DFT results

Compound; Symmetry; System; Theory; Result; experiment
magnesia (MgO); -; -; PBEsol; "average electronic part of the relative permittivity 3.164; isotropically averaged refractive index n(λ → ∞) 1.779; birefringence Δn (n_e − n_o) 0.000"; electronic permittivity = 3.01 (295 K, from oscillator fit to reflectance, infrared reflectance), refractive index = 1.735 (at 589 nm)
CdZnSSe; P3m1; +0.5% biaxial strain in the (0001) plane; PBE; average volume per atom 25.0 Å³/atom; -
Al8BGe5; No. 166; -; PBEsol; mean density of states in a window of roughly ±0.4 eV centred on E_F 0.277 states/eV per atom; -
beta-tetraphosphorus pentasulfide; -; +0.75% uniaxial deformation along [001]; rev-vdW-DF2; average volume per atom 22.6 Å³/atom; unstrained P4S5 (P21/m): volume = 23.20 Å³/atom (diffraction)
titania (TiO2); No. 137; -; GW (G0W0@PBE); calculated band-gap energy 3.83 eV; TiO2 (tetragonal): band gap = 3.1 eV
stannous bromide (SnBr2); No. 62; ε_biax = -3.6% in the (001) plane, all other strains zero; vdW-DF-C09; "energy relative to the unstrained structure 15.57 meV atom⁻¹; mean in-plane stress (negative in compression) -2.718 GPa"; -
AgSrAs; No. 131; -; PBEsol; compression modulus 40 GPa; -
Sr2SnRuO6; C2/m; -; MACE-MPA-0 (machine-learned potential); average volume per atom 13.3 Å³/atom; -